- Sn₆In₁₂Ca [R3̄, No. 148]: r2SCAN meta-GGA mean atomic volume 28.1 Å³/atom
- Sc3RhAl3Si2 [P-62m]: r2SCAN meta-GGA mean atomic volume 17.0 Å³/atom
- PdRh₆Mo [P4/mmm, No. 123]: r2SCAN meta-GGA mean atomic volume 14.0 Å³/atom
- PaNa₃O₄ [Fmmm, No. 69]: r2SCAN meta-GGA mean atomic volume 13.5 Å³/atom
- BiSnPt₂Ba [P2₁/m, No. 11]: r2SCAN+rVV10 mean atomic volume 24.9 Å³/atom
- MoW₂V [Immm, No. 71]: r2SCAN meta-GGA mean atomic volume 15.2 Å³/atom
- Na2TlBiSe4 [P2/m]: r2SCAN+rVV10 mean atomic volume 25.7 Å³/atom
- RhNb₈Ti₂ [C2/m, No. 12]: r2SCAN meta-GGA mean atomic volume 17.3 Å³/atom
- Fe₄Ca₃Si₄ [I4̄3m, No. 217]: r2SCAN meta-GGA mean atomic volume 17.9 Å³/atom
- InAuY [P6̄2m, No. 189]: r2SCAN meta-GGA mean atomic volume 22.8 Å³/atom [measured: volume = 22.24 Å³/atom (diffraction)]
- TlMoHBr6 [C2]: r2SCAN+U+rVV10 mean atomic volume 29.8 Å³/atom
- KFe(HSO₄)(SO₄)·2H₂O [P1, No. 1]: r2SCAN+U mean atomic volume 11.0 Å³/atom